Calculated properties

Task: estimate the DFT-LDA result for GeSSe (No. 156).
Answer: theoretical electronic band gap 0.00 eV

Q: What does r²SCAN give for Co2P (Fm-3m)?
A: The volume is 11.2 A^3/atom.
In experiments on Co2P (Pnma), the volume is 10.92 Å³/atom (diffraction).

Q: What does PET-OMat-S (machine-learned potential) give for GaBP2 (No. 156) (+2.4% biaxial strain in the (0001) plane)?
A: The strain-induced change in total energy is 12.05 meV per atom and the average in-plane stress (σxx + σyy)/2 (tensile > 0) is 4.839 GPa.

Q: What does GFN1-xTB (tight binding) give for CaF2-type nickel disilicide (at 4 GPa) (remark: without LO-TO splitting)?
A: The highest phonon wavenumber at q = 0 (without LO–TO splitting) is 220 1/cm.

Task: estimate the GGA-PBEsol result for rock-salt scandium nitride (No. 225) (+1.5% biaxial strain in the (001) plane).
Answer: density of states within about 0.2 eV of the Fermi energy 0.027 states/eV per atom, strain-induced change in total energy 7.085 meV per atom and average in-plane stress (σxx + σyy)/2 (tensile > 0) 6.536 GPa

Q: What does GGA-PBEsol give for Mo2SiP (No. 187)?
A: The formation energy per atom is -0.58 eV/atom.

Q: What does GGA-PBEsol give for nickeline (nickel arsenide) (No. 194) (+0.75% uniaxial strain along [0001])?
A: The cell parameter a is 3.591 Å, the c lattice constant is 4.979 Å, the theoretical density is 7.983 g/cc, the average nearest-neighbour interatomic distance is 2.418 Å, the shortest bond length from Ni to its first coordination sphere is 2.418 Å and the longest Ni bond length in the first coordination shell is 2.489 Å.
In experiments on unstrained NiAs (B8_1, P63/mmc), a = 3.619, c = 5.044 Å. In experiments on unstrained NiAs (niccolite, P63/mmc), the density is 7.776 g/cm³ (X-ray density).

Task: estimate the AM05 result for wurtzite zinc sulfide.
Answer: lowest optical phonon frequency at Γ (imaginary shown as negative) 70.71 1/cm